Simulation summary

[DFT-PBEsol] CuRhAl (Pmmm), on the lattice of RuRhAl: mean distance to the nearest neighbour = 2.502 Å, mean distance from the Cu site to its 10 nearest neighbours = 2.783 Å
[DFT-PBEsol] 8H-carborundum, +1% biaxial strain in the (0001) plane (remark: without LO-TO splitting): top optical phonon = 933 cm-1; vs measured: unstrained SiC (3-layer polytype, F-43m): highest zone-centre phonon = 795 cm⁻¹ (Raman)